First-principles data

EAM (force field) run on NiCuAl [F-43m] (remark: without LO-TO splitting) finished: top zone-centre optical mode = 260 cm⁻¹
DFT (PBEsol) run on SnZn2GeO6 [R3], +0.75% isotropic strain within the (10-10) plane finished: unit-cell parameter c = 13.68 Å, crystallographic density D_x = 6.611 g/cm3, mean nearest-neighbor separation = 1.949 Å, min. Sn–1NN distance = 2.035 Å, first-shell Sn bond distance (max.) = 2.131 Å, strain perpendicular to the (10-10) plane = -0.602 %
DFT (PBE) run on NbVC2 [P-6m2] finished: crystallographic density D_x = 6.637 g/cm3, mean nearest-neighbor separation = 2.171 Å, a = 2.963 Å, unit-cell parameter c = 5.525 Å, mean bond length between the V site and its 6 nearest neighbours = 2.142 Å
MACE-MPA-0 (machine-learned potential) run on SnPdSc [F-43m] finished: cell volume per atom = 22.3 A^3/atom
PET-MAD-S 1.6+D3(BJ) (machine-learned potential) run on KSrCO3F [P-6m2], +0.75% uniaxial strain along [0001] finished: cell volume per atom = 15.9 A^3/atom [measured: unstrained KSrCO3F (P-6m2): volume = 16.07 Å³/atom (293 K, diffraction)]
DFT (PBE) run on ZrVS2Se2 [P-3m1], (0001)-plane biaxial strain: +3%, cell clamped out of plane finished: net magnetization = 0.19 μB per atom
DFT (PBEsol) run on PbSb2O6-type calcium metaantimonate [P-31m], ε_[1-100] = +0.75%, uniaxial finished: energy relative to the unstrained structure = 0.389 meV/atom, uniaxial normal stress (compression negative) = 1.353 GPa
MACE-MPA-0 (machine-learned potential) run on PbO (plumbous oxide), 2D sheet, +3% in-plane uniaxial strain perpendicular to the shortest lattice vector finished: energy relative to the unstrained structure = 0.243 meV/atom, in-plane uniaxial stress (+ tensile, − compressive) = 0.083 N/m
WC run on SrSnO3 [Imma], at 2.5 GPa (remark: doubtful: it includes the strain energy of another functional's geometry) finished: relative enthalpy ΔH vs. the Pm-3m polymorph = -54.16 meV/atom
DFT (PBEsol) run on WTiO5 [Amm2] finished: electronic density of states near the Fermi level (within about 0.2 eV) = 0.082 states/eV per atom
DFT-LDA run on Zr2CaSrO6 [P4/mmm] finished: computed direct gap E_g,dir = 3.542 eV
mBJ run on Ti4Zn3SnO12 [Im-3] finished: computed VBM–CBM gap = 1.50 eV
r2SCAN meta-GGA run on stannite-type FeCu2GeSe4, using the Cu2FeSnSe4 cell parameters finished: mean nearest-neighbor separation = 2.454 Å, mean bond length between the Ge site and its 4 nearest neighbours = 2.460 Å
DFT (PBE) run on Ti2Zr2HfN5 [I4/mmm], +1.2% isotropic strain within the (110) plane finished: cell volume per atom = 11.4 A^3/atom
DFT (PBE) run on TaCuAl2 [I4/mmm] finished: lowest optical phonon frequency at Γ (imaginary shown as negative) = -25.45 cm⁻¹
GFN1-xTB (tight binding) run on GeSi2N4 [Pm], ε_[010] = +1%, uniaxial finished: cell volume per atom = 11.9 A^3/atom
DFT (PBEsol) run on Nb2TiHf2N5 [Immm] finished: ΔE_f = -1.67 eV per atom
DFT (PBE) run on orthorhombic ruthenium diboride (remark: without LO-TO splitting) finished: top zone-centre optical mode = 817 cm⁻¹
DFT (PBEsol) run on TlGaTe2 (thallium gallium ditelluride) [I4/mcm], ε_[001] = -4.5%, uniaxial finished: a = 8.469 Å, unit-cell parameter c = 6.461 Å, crystallographic density D_x = 7.585 g/cm3, mean nearest-neighbor separation = 2.789 Å, min. Te–1NN distance = 2.642 Å, first-shell Te bond distance (max.) = 2.642 Å [measured: unstrained TlGaTe2 (I4/mcm): a = 8.429 Å]
DFT (PBE) run on AgC12, 2D sheet finished: electronic density of states near the Fermi level (within about 0.2 eV) = 0.078 states/eV per atom
r2SCAN meta-GGA run on Cu3InO2 [Pmma] finished: first-shell In bond distance (max.) = 2.402 Å
DFT (PBE) run on Al3Ga4P7 [R3m], -1% isotropic strain within the (0001) plane finished: energy relative to the unstrained structure = 2.568 meV/atom, mean in-plane stress σ_∥ (positive = tensile) = -1.867 GPa
PBE+D3(BJ) run on PtSnS4 [P-3m1] finished: electron band mass = 0.41 m0
DFT (PBEsol) run on B2 RhAl [Pm-3m], at 2.5 GPa finished: a = 2.961 Å, crystallographic density D_x = 8.307 g/cm3, mean nearest-neighbor separation = 2.564 Å, min. Rh–1NN distance = 2.564 Å, first-shell Rh bond distance (max.) = 2.564 Å, volume change = -1.130 % [measured: RhAl (CsCl type, Pm-3m) at ambient pressure: a = 2.98 Å; RhAl (Pm-3m) at ambient pressure: density = 8.1 g/cm³ (X-ray)]